r²SCAN+rVV10 gives NaTaSi2P4 (R3m) a density of 4.29 g cm⁻³, an E_coh per atom of 4.60 eV atom⁻¹ and a total DOS at the Fermi energy of 0.194 per eV per atom. HSE06 predicts that cubic K₂Sn₂O₃ has a calculated smallest direct gap of 1.89 eV. r2SCAN gives Cs₂TlAsO₃ (R3m, #160) a m_e* of 0.57 m₀. r²SCAN, from the Fermi surface gives Zr₅Ga₃ (P6₃/mcm, #193) an average plasma frequency of 2.15 eV. r2SCAN predicts that Sm₂Zr₃F₁₆ (P422, #89) has a V/N of 12.9 Å³ per atom. r2SCAN gives KBaScF6 (P3m1) a V/N of 14.9 Å³ per atom. PBEsol, quasi-harmonic to first order predicts that ε-ZrH₂ has a PBEsol coefficient of linear thermal expansion (CLTE) at 300 K, averaged over the three axes of 6.2 10⁻⁶/K, a mean linear CTE (300–1000 K, PBEsol) of 10.6 10⁻⁶/K and an average Grüneisen parameter at 300 K (PBEsol) of 1.29. Experimentally, it has a linear thermal expansion coefficient of 9.3 10⁻⁶/K (polycrystal, 297 to 573 K, X-ray diffraction). r²SCAN+rVV10 predicts that KTlTe3 (Imm2) (gap: own, wavelength: 2000, thickness: 500) has a calculated absorption onset relative to the band gap of 0.31 eV, a calculated E_P at the smallest direct gap of 0.15 eV, a variation of the optical absorption onset with polarisation of 0.07 eV, an absorption coefficient at 2000 nm of 0.00 per μm, a theoretical maximum solar cell efficiency for a film 500 nm thick of 20.7 % and a refractive index at 2000 nm of 4.27. an independent-particle absorption spectrum (r²SCAN+rVV10, shifted to HSE06's gap) predicts that CsBr₂Cl (Pnma, #62) has a refractive-index anisotropy at 589 nm of 0.726, a refractive index at 589 nm of 2.07 and a calculated absorption onset relative to the band gap of 0.06 eV. r2SCAN gives HgSnF6 (R-3) a density of 5.92 g cm⁻³, an E_hull (compound itself excluded from the hull) of -32 meV/atom and an E_coh per atom of 3.42 eV atom⁻¹. r2SCAN predicts that CaMg₄Sn₂Ge (P4/mmm, #123) has a maximum zone-center phonon frequency without the nonanalytic correction of 286 cm⁻¹, a lowest optic-mode frequency ω_opt,min of 33 cm⁻¹ and an in-phase vibration frequency of Ca and its periodic replicas of 98 cm⁻¹. r2SCAN predicts that NaCo(CO₃)₂ (R-3c, #167) has a density of 3.45 g cm⁻³, an E_hull (compound itself excluded from the hull) of -25 meV/atom and an E_coh per atom of 5.34 eV atom⁻¹. r2SCAN predicts that Sb₅Te₄ (C2/m, #12) has a width of the hyperbolic energy window of 0.55 eV, a chroma of 3, a lightness in CIE L*a*b* colour space of 84, a CIE a* of -1, a color coordinate b* of -3 and a plasma energy (minimum over polarisation directions) of 1.71 eV. r²SCAN+rVV10 gives LiScIn₂Cl₆ (Fm-3m, #225) a V/N of 24.4 Å³ per atom. r2SCAN predicts that Nb₂Sn (Cmcm, #63) has a density of 8.73 g cm⁻³, an E_hull (compound itself excluded from the hull) of 208 meV/atom, an E_coh per atom of 5.34 eV atom⁻¹ and a total DOS at the Fermi energy of 0.56 per eV per atom. r2SCAN gives beta-MoGe2 (I4/mmm) (element: Ge) a principal component of the electric field gradient at the germanium nucleus of -0.68 10²¹ V/m², an EFG asymmetry parameter η at Ge of 0.00, a quadrupole coupling of ⁷³Ge of 3.24 MHz and a frequency of ⁷³Ge's highest NQR line of 0.54 MHz.